First-principles data

Task: estimate the PBEsol result for Ti3Zn2Ga (space group P4/mmm).
Answer: basal-plane ρλ 7.601 10⁻¹⁶ Ω m², ρ × λ parallel to the c axis 18.77 10⁻¹⁶ Ω m² and Voigt-Reuss-Hill Poisson ratio ν_VRH 0.306

Q: What does HSE06 give for CrB-type WB (uniaxial strain ε = +0.5% along [001])?
A: The lowest optical phonon frequency at Γ (imaginary shown as negative) is 161.6 1/cm.

Task: estimate the PBEsol result for NaZn4As3 (space group R-3m).
Answer: cell volume per atom 19.8 Å³/atom
In the lab, it shows a volume of 20.61 Å³/atom (200 K, diffraction).

Q: What does SOGGA give for infinite-layer CaCuO2 (remark: without LO-TO splitting)?
A: The ω_max(Γ) is 608 1/cm.
Measurements on CaCuO2 (infinite-layer, P4/mmm) find a highest zone-centre phonon of 573 cm⁻¹ (film, 300 K, infrared reflectivity).

Q: What does MS-PBEl give for orthorhombic La2AgMg (space group Amm2) (remark: doubtful)?
A: The DOS within ~0.2 eV of E_F is 0.958 states/eV per atom.

Q: What does MS0 give for rhombohedral Ga4PAs2Sb (space group R3m)?
A: The ΔE_f is -0.28 eV per atom.

Q: What does MACE-MPA-0 (machine-learned potential) give for K2Li4BiSb (space group Pmm2) (-1.5% uniaxial strain along [001])?
A: The cell volume per atom is 28.5 Å³/atom.

Q: What does HISS+SOC give for tetragonal VPd3Cu2 (space group P4/mmm)?
A: The DOS within ~0.2 eV of E_F is 0.390 states/eV per atom.

Task: estimate the PBEsol result for monoclinic ordered Ta5Mo0.5W0.5 (space group C2/m).
Answer: longitudinal sound velocity v_l (polycrystalline) 4.324 km s⁻¹, polycrystalline transverse sound velocity 2.049 km s⁻¹ and θ_D from elastic constants 265.8 K

Q: What does r²SCAN give for LaPtIn3 (space group I4mm)?
A: The ΔE_f is -0.74 eV per atom.

Task: estimate the MACE-MPA-0 (machine-learned potential) result for rhombohedral ZrV2C2 (space group R-3m).
Answer: ΔE_f -0.50 eV per atom

Q: What does HSE06+D3(BJ) give for trigonal Ga6Se5S (space group P3m1) (at 3 GPa)?
A: The lowest optical phonon frequency at Γ (imaginary shown as negative) is 27.34 1/cm.